Calculated properties

hybrid DFT (HSE06) gives cadmium diarsenide in No. 98 (-2.25% uniaxial strain along [110]) a lattice parameter a of 7.971 angstrom, a unit-cell parameter c of 4.746 angstrom, a volumetric mass density of 5.778 g/cm^3, a mean NN distance of 2.526 angstrom, a shortest As–neighbor distance in the first coordination shell of 2.431 angstrom and a largest As–ligand distance in the first coordination shell of 2.725 angstrom. As measured, unstrained CdAs2 (I4122) has a = 7.954, c = 4.678 Å. As measured, unstrained CdAs2 (tetragonal, I4122) has a density of 5.8 g/cm³. DFT (r2SCAN) gives Sr2BiSbO6 in R-3 (at 2 GPa) a lattice parameter a of 5.980 angstrom, a unit-cell parameter c of 14.12 angstrom, a volumetric mass density of 6.856 g/cm^3 and a mean NN distance of 2.122 angstrom. DFT (r2SCAN) predicts that GeSSc2 in No. 166 has a lattice parameter a of 3.780 angstrom, a unit-cell parameter c of 18.88 angstrom, a volumetric mass density of 4.148 g/cm^3 and a mean NN distance of 2.690 angstrom. DFT (r2SCAN) gives CaMgRb2Sb2 in No. 115 a lattice parameter a of 5.125 angstrom, a unit-cell parameter c of 8.577 angstrom, a volumetric mass density of 3.530 g/cm^3 and a mean NN distance of 3.319 angstrom. DFT (r2SCAN) predicts that AsCu3Te4 in No. 121 has a lattice parameter a of 5.983 angstrom, a unit-cell parameter c of 11.84 angstrom, a volumetric mass density of 6.077 g/cm^3, a mean NN distance of 2.561 angstrom, a shortest Cu–neighbor distance in the first coordination shell of 2.538 angstrom and a largest Cu–ligand distance in the first coordination shell of 2.562 angstrom. r²SCAN+D3(BJ) predicts that AgCNO in No. 63 (-1% biaxial strain in the (100) plane) has a lattice parameter a of 3.810 angstrom, a b of 10.81 angstrom, a unit-cell parameter c of 5.764 angstrom, a volumetric mass density of 4.193 g/cm^3, a mean NN distance of 1.433 angstrom and a shortest O–neighbor distance in the first coordination shell of 1.230 angstrom. Measurements on AgCNO (Cmcm) find a = 3.88, b = 10.752, c = 5.804 Å (crystal structure redetermination, on the paper's own axes). Measurements on unstrained AgCNO (orthorhombic, Cmcm) find a density of 4.107 g/cm³ (single crystal, X-ray density, X-ray diffraction). DFT (r2SCAN) predicts that Cd2Zn3S2Se3 in R3m has a lattice parameter a of 4.050 angstrom, a unit-cell parameter c of 50.15 angstrom, a volumetric mass density of 5.050 g/cm^3 and a mean NN distance of 2.442 angstrom. DFT (r2SCAN) gives GeSi2 in No. 156 (+2.4% uniaxial strain along [0001]) a lattice parameter a of 3.882 angstrom, a unit-cell parameter c of 9.765 angstrom, a volumetric mass density of 3.357 g/cm^3, a mean NN distance of 2.389 angstrom, a shortest Si–neighbor distance in the first coordination shell of 2.380 angstrom and a largest Si–ligand distance in the first coordination shell of 2.444 angstrom. DFT (r2SCAN) predicts that GeSi7 in No. 115 (-3% uniaxial strain along [001]) has a lattice parameter a of 3.898 angstrom, a unit-cell parameter c of 10.59 angstrom, a volumetric mass density of 2.777 g/cm^3, a mean NN distance of 2.352 angstrom, a shortest Ge–neighbor distance in the first coordination shell of 2.378 angstrom and a largest Ge–ligand distance in the first coordination shell of 2.378 angstrom. hybrid DFT (HSE06) predicts that CdHgS3Te2Zn3 in No. 8 has a lattice parameter a of 13.76 angstrom, a b of 4.163 angstrom, a unit-cell parameter c of 10.20 angstrom, a volumetric mass density of 5.622 g/cm^3, a mean NN distance of 2.458 angstrom and a β (conventional cell) of 119.5 degrees. DFT (r2SCAN) predicts that Mo2TaTi2 in No. 166 has a lattice parameter a of 4.503 angstrom, a unit-cell parameter c of 14.01 angstrom, a volumetric mass density of 9.486 g/cm^3 and a mean NN distance of 2.679 angstrom. hybrid DFT (HSE06) predicts that F6MnPt in No. 148 has a lattice parameter a of 5.315 angstrom, a unit-cell parameter c of 14.00 angstrom, a volumetric mass density of 5.295 g/cm^3, a mean NN distance of 1.955 angstrom, a shortest Pt–neighbor distance in the first coordination shell of 1.934 angstrom and a largest Pt–ligand distance in the first coordination shell of 1.934 angstrom. As measured, it has a = 5.09, c = 14.23 Å (diffraction) and a density of 5.64 g/cm³ (LiSbF6 type, powder).